[r2SCAN+rVV10] TlF in P-43m: volume = 20.8 Å³ per atom [measured: TlF (Pma2): volume 21.63 Å³/atom (diffraction)]
[DFT-LDA] YCuSi in P63/mmc: volume = 17.5 Å³ per atom [measured: volume 18.49 Å³/atom (diffraction)]
[r2SCAN meta-GGA] NiNdAs2 in P4/nmm: volume = 19.5 Å³ per atom
[r2SCAN+rVV10] SrHgI in P4/nmm: volume = 34.2 Å³ per atom
[r2SCAN meta-GGA] Ag3Cl4 in Pm-3m: volume = 22.0 Å³ per atom
[r2SCAN+rVV10] Tb4O3Cl6 in P-31m: volume = 22.3 Å³ per atom
[r2SCAN meta-GGA] Ca(NH2)Br in Imma: volume = 17.2 Å³ per atom
[r2SCAN+rVV10] TaMgO2N in Cc: volume = 11.1 Å³ per atom
[r2SCAN+rVV10] CaTe3 in P4/mmm: volume = 32.3 Å³ per atom
[r2SCAN+rVV10] PrGaSb2 in C2221: volume = 26.9 Å³ per atom
[r2SCAN+U] BeGeF6 in R-3: volume = 9.8 Å³ per atom
[r2SCAN meta-GGA] NbNa3O4 in R3m: volume = 13.6 Å³ per atom [measured: NbNa3O4 (C2/m): volume 12.25 Å³/atom (300 K, diffraction)]
[r2SCAN+rVV10] Pd2NdAs2 in I4/mmm: volume = 18.9 Å³ per atom
[r2SCAN meta-GGA] AlInPt in P4/mmm: volume = 19.5 Å³ per atom
[r2SCAN meta-GGA] SnPtYb in P-62m: volume = 21.5 Å³ per atom
[r2SCAN meta-GGA] Mo2CH in P6_3/mmc: volume = 9.6 Å³ per atom
[DFT (PBEsol)] Al6TiSc in P4/mmm: volume = 16.1 Å³ per atom
[r2SCAN+rVV10] NaCl3 in Pnma: volume = 25.9 Å³ per atom
[r2SCAN+U] Li7Cr2O6F3 in C2/m: volume = 8.2 Å³ per atom
[DFT (PBEsol)] Th2Sc in I4/mmm: volume = 28.4 Å³ per atom
[r2SCAN meta-GGA] CoU2S5 in C2/c: volume = 19.7 Å³ per atom
[r2SCAN meta-GGA] Nb6PbSb in Pm-3: volume = 18.8 Å³ per atom
[r2SCAN+D4] TiGe2TeF6 in Amm2: volume = 17.9 Å³ per atom
[r2SCAN meta-GGA] MoLuC2 in P6_3/mmc: volume = 11.8 Å³ per atom